Formula, Symmetry, Case, Functional, Remark, Result, expt.
Ni3Cu3Sb2, Pmm2, -, PET-OMat-S (machine-learned potential), -, lowest optical phonon at the zone centre (negative if imaginary) 89.48 cm⁻¹, -
wurtzite cadmium(II) selenide, "P63mc, #186", -, optB88-vdW, -, lowest optical phonon at the zone centre (negative if imaginary) 33.10 cm⁻¹, -
trigonal platinum disulphide, "P-3m1, #164", -1% biaxial strain in the (0001) plane, DFT-LDA, -, lowest optical phonon at the zone centre (negative if imaginary) 301.6 cm⁻¹, -
alpha-cristobalite silicon(IV) oxide, "P41212, #92", "+2% uniaxial strain along [001], other dimensions held", Tersoff (force field), -, lowest optical phonon at the zone centre (negative if imaginary) -41.04 cm⁻¹, -
WMo3, Cmmm, -1.5% uniaxial strain along [010], GGA-PBEsol, -, lowest optical phonon at the zone centre (negative if imaginary) 100.7 cm⁻¹, -
orthorhombic SnGeSi4, "Imm2, #44", -, GGA-PBEsol, -, lowest optical phonon at the zone centre (negative if imaginary) 71.56 cm⁻¹, -
hexagonal lanthanum oxysulphide, -, +0.75% biaxial strain in the (0001) plane, GGA-PBE, -, lowest optical phonon at the zone centre (negative if imaginary) 99.26 cm⁻¹; mean electronic relative permittivity 5.214, unstrained La2O2S (P-3m1): electronic permittivity = 4.67
NaYS2, R-3m, -, GGA-PBE, -, lowest optical phonon at the zone centre (negative if imaginary) 119.1 cm⁻¹, -
rhombohedral Sn2PbMgO6, "R3, #146", -, MACE-MPA-0 (machine-learned potential), -, lowest optical phonon at the zone centre (negative if imaginary) 90.14 cm⁻¹, -
WMoO6, P4cc, "-2.4% biaxial strain in the (001) plane, other dimensions held", GGA-PBEsol, -, lowest optical phonon at the zone centre (negative if imaginary) -95.96 cm⁻¹, -
W2CoNi, P4/mmm, -, GGA-PBE, not the ground state, lowest optical phonon at the zone centre (negative if imaginary) 99.66 cm⁻¹, -
wurtzite cuprous hydride, -, -, MACE-MPA-0 (machine-learned potential), -, lowest optical phonon at the zone centre (negative if imaginary) 89.55 cm⁻¹, -